{"compound": "monoclinic NaSi (sodium silicide)", "space_group": "C2/c", "method": "diffusion Monte Carlo on cohesion (with LDA's fixed nodes)", "cohesive energy E_coh from diffusion quantum Monte Carlo [eV atom⁻¹]": 2.90}
{"compound": "tetragonal SrCo2V2O8 (strontium cobalt vanadate)", "space_group": "I4_1cd", "method": "r²SCAN+U", "density [g/cm³]": 4.55, "energy relative to the most stable decomposition products [meV atom⁻¹]": -11}
{"compound": "monoclinic Si(PO4)(OH)", "space_group": "P2_1/c", "method": "r²SCAN+rVV10", "magnetization M [Bohr magnetons per atom]": 0.0}
{"compound": "cubic V2MoRe", "space_group": "Fm-3m", "method": "r²SCAN+DMFT at 600 K with a fixed double counting", "magnetic-ion contribution to the states at the poorer edge of the DMFT gap (0 if there is no gap or a wide band sets it) [%]": 0.00}
{"compound": "La3Ni2In3", "space_group": "C2/m", "method": "DFT (r2SCAN)", "formation energy from the elements [eV atom⁻¹]": -0.6}
{"compound": "orthorhombic Pd4InAs3", "space_group": "Imm2", "method": "DFT (r2SCAN)", "shear elastic modulus [GPa]": 27.6, "Young's modulus [GPa]": 77.3}
{"compound": "Hf3Cu4", "space_group": "I4/mmm", "system": "(107) surface", "method": "DFT (r2SCAN)", "E_vac − EF [eV]": 4.2}
{"compound": "cubic Al8BiAs7", "space_group": "F-43m", "method": "HSE06 with spin-orbit coupling", "computed band gap Eg [eV]": 0.9}
{"compound": "Pr2NiCoO6", "space_group": "P21/c", "method": "r²SCAN+U", "atomic volume [Å^3/atom]": 11}
{"compound": "tetragonal La2InGe2", "space_group": "P4/mbm", "system": "(100) slab", "method": "DFT (r2SCAN)", "surface energy [J/m2]": 0.8}
{"compound": "Mn2FeCr3O8", "space_group": "R-3m", "method": "r²SCAN+U", "atomic volume [Å^3/atom]": 11}
{"compound": "tetragonal Al2SiTe", "space_group": "I-42d", "system": "(102) slab", "method": "r²SCAN+rVV10", "surface energy [J/m2]": 0.9}
{"compound": "rhombohedral Zr2IrAl3", "space_group": "R-3m", "system": "(12-32) slab", "method": "DFT (r2SCAN)", "surface energy [J/m2]": 2.1}
{"compound": "hexagonal NiSc3AlS7", "space_group": "P6_3", "method": "hybrid DFT (HSE06)", "computed band gap Eg [eV]": 2.8}
{"compound": "thortveitite-type magnesium diphosphate", "method": "DFT (r2SCAN)", "atomic volume [Å^3/atom]": 11, "lab value": "volume 10.69 Å³/atom (diffraction)"}
{"compound": "monoclinic Mn5O8", "space_group": "C2/m", "method": "r²SCAN+U", "magnetization [T]": 0.00, "E(lowest non-FM order) − E(FM) [meV per magnetic atom]": -1}